First-principles data

With PBE, we obtain for Cs3Ni2Cl7 in I4/mmm a volume of 28.0 Å³ per atom. With HSE06, we obtain for Sr2CaBN3 in P4/mmm a computed band gap of 1.70 eV. With PBE, we obtain for Hg5Cd2Se2I10 in Amm2 a computed band gap of 1.45 eV. Calculations on a (010)-oriented NaSbO2 surface in C2/c (against: water) with r2SCAN yield a semilocal ionisation energy of 4.66 eV and a semilocal electron affinity of 2.84 eV. Calculations on Y2Cu3Be4 in R-3m with PBE yield a volume of 14.0 Å³ per atom. Calculations on Cr2O3 in R-3c (u: 6.5, double counting: following, kelvin: 600) with PBEsol+DMFT at 600 K with U = 6.5 eV yield a magnetic ions' share of the states at the poorer edge of the gap by DMFT, taken as 0 if there is no gap or a wide band sets it of 82 %. Calculations on P4S6 in P21/m with r2SCAN+rVV10 (remark: the crystal is unstable) yield an energy to give off solid S of 0.25 eV per S atom. Calculations on NaSr2Cd in Fm-3m with r2SCAN yield a formation energy of -0.12 eV per atom. Experimentally, MnO2 (P42/mnm) has a band gap of 0.26 eV (powder). With PBEsol+DMFT at 600 K, paramagnetic, we obtain for MnO2 in Fd-3m (double counting: following, kelvin: 600) a gap of the paramagnet by DMFT of 2.2 eV, a paramagnet's largest lasting local moment along one axis by DMFT of 2.9 μB and a largest instantaneous local moment along one axis by DMFT of 3.15 μB. Calculations on K2HgS2 in Pbcm with HSE06 yield a computed least direct gap of 3.20 eV. With r2SCAN, we obtain for MnZn7 in Fm-3m a density of 7.64 g/cm³, an energy above competing phases of 12 meV/atom, a cohesive energy of 1.73 eV/atom and a states at Fermi level of 0.28 per eV per atom. With r2SCAN, we obtain for LiLaIrIn4 in P4/mmm a shear modulus of 39 GPa and a Young's modulus of 99 GPa. With r2SCAN, we obtain for Zr2Ti2MoCu in P4/mmm a formation energy of -0.05 eV per atom. With r2SCAN, we obtain for Ta2ReRu in Fm-3m a volume of 15.9 Å³ per atom. With r2SCANh, we obtain for NaTaN2 in R-3m a computed least direct gap of 2.85 eV, a density of 8.14 g/cm³ and an energy above competing phases of -168 meV/atom. With PBEsol+DMFT at 600 K, we obtain for MgMnO2 in P4/mmm (double counting: following, kelvin: 600) a magnetic ions' share of the states at the poorer edge of the gap by DMFT, taken as 0 if there is no gap or a wide band sets it of 0.0 %.